Within HSEsol, MoN₆Nb₅ (P6̄2m) is found to have an average volume per atom of 10.2 Å^3/atom.

LaPdSiN (P4/nmm) was studied in optB88-vdW, where its average volume per atom equals 16.9 Å^3/atom.

Ta3Co4Rh (Cmmm) was studied in SevenNet-0 (machine-learned potential), where its average volume per atom equals 13.6 Å^3/atom.

Within HSE06 hybrid DFT, GeO₄Zr (C2/m) is found to have an average volume per atom of 12.9 Å^3/atom. As measured, GeO4Zr (I41/a) has a volume of 10.41 Å³/atom (diffraction).

Within Vashishta (force field), α-quartz O₂Si (P3₂21) (at a pressure of 12 GPa) is found to have an average volume per atom of 10.0 Å^3/atom. Experiment gives O2Si (P3221) at ambient pressure a volume of 13.03 Å³/atom (diffraction).

A7 Sb (biaxial ε_∥ = -0.5%, (112̄0) plane) was studied in SevenNet-l3i5 (machine-learned potential), where its average volume per atom equals 31.9 Å^3/atom. In experiments on unstrained Sb (R-3m), the volume is 30.21 Å³/atom (299 K, diffraction).

Within GGA-PBEsol, MgMoN₂ (P6₃/mmc) (uniaxially strained by -2% along [0001]) is found to have an average volume per atom of 9.4 Å^3/atom. When unstrained MgMoN2 (P63/mmc) is measured, the volume is 9.68 Å³/atom (298 K, diffraction).

Ni₅Ti (Cmmm) (uniaxially strained by -1% along [001]) was studied in r2SCAN meta-GGA, where its average volume per atom equals 11.0 Å^3/atom.

Within PET-OMat-S (machine-learned potential), As₃GePSiZn₂ (P1) is found to have an average volume per atom of 22.1 Å^3/atom.

Within HSE06 hybrid DFT, AuHfMgZn (F4̄3m) is found to have an average volume per atom of 18.0 Å^3/atom.

Within HSE06 hybrid DFT, CoGeTa (P4/nmm) is found to have an average volume per atom of 13.8 Å^3/atom.

BeCdSe2 (I-42d) was studied in GGA-PBEsol, where its average volume per atom equals 21.7 Å^3/atom.

Within vdW-DF, AsGe₂PRu₄Y₂ (Amm2) is found to have an average volume per atom of 18.2 Å^3/atom.

Within optB88-vdW, Ga₂LaSc (P4/mmm) (uniaxially strained by -1% along [001]) is found to have an average volume per atom of 22.6 Å^3/atom.

Ag₂Al₂Mg (C2/m) (at a pressure of 1.5 GPa) was studied in PET-OMat-S (machine-learned potential), where its average volume per atom equals 17.5 Å^3/atom.

Within DFT-LDA, Li₂Te (P4/nmm) is found to have an average volume per atom of 20.0 Å^3/atom. Measurements on Li2Te (Fm-3m) find a volume of 22.93 Å³/atom (diffraction).